First-principles data

## ordered Zr0.5Ti0.5S2 (P4/nbm)
GGA-PBE results
volumetric mass density: 3.734 g/cm3
mean nearest-neighbor separation: 2.397 Å
cell length a: 6.296 Å
cell length c: 5.999 Å
mean first-shell distance at the S site: 2.339 Å

## rutile-type calcium bromide, under 1 GPa pressure
r²SCAN results
electron band mass: 0.77 m_e

## Cs2Au2Br5Cl (Fmm2)
WC results
calculated smallest valence-to-conduction band gap at the same k-point: 0.815 eV

## GeTiO3 (Amm2)
r²SCAN results
formation energy per atom: -2.37 eV atom⁻¹

## ordered Sn0.5Si0.5O2 (Cmmm)
MACE-MPA-0 (machine-learned potential) results
bulk modulus B0: 227 GPa

## wakefieldite (cerium vanadate), +1.6% equibiaxial strain in (100)
GGA-PBE results
cell length c: 6.579 Å
volumetric mass density: 4.703 g/cm3
mean nearest-neighbor separation: 1.850 Å
shortest Ce–neighbor distance in the first coordination shell: 2.389 Å
distance from Ce to its farthest first-shell neighbor: 2.560 Å
relative change in the (100) interplanar spacing: -0.818 %
measured: unstrained CeVO4 (I41/amd): a = 7.354, c = 6.488 Å (diffraction), density = 4730 kg/m³, or 4.73 g/cm³ (295 K)

## LaYTa2O8 (C2), +0.75% equibiaxial strain in (001)
GGA-PBE results
calculated smallest valence-to-conduction band gap at the same k-point: 4.307 eV

## Mg2TiSiO6 (R3), -1% uniaxial strain along [1-100]
rigid-ion Morse (force field) results
volume: 9.9 Å^3/atom

## GdRhC2 (P4_1)
PBE+U results
formation energy per atom: -0.28 eV atom⁻¹

## Sr2ZrTiO6 (P4/mmm)
GGA-PBEsol results
volume: 13.0 Å^3/atom

## Sn3Sb2 (Pn-3m)
WC results
remark: doubtful: the k-mesh, or the interpolation on it, may be too coarse
average DOS within approximately ±0.2 eV of the Fermi level: 0.301 states/eV per atom

## WMoS3Te (P3m1), sheared by +0.75% between the [1-100] and [0001] axes
LDA results
remark: doubtful
electron band mass: 0.57 m_e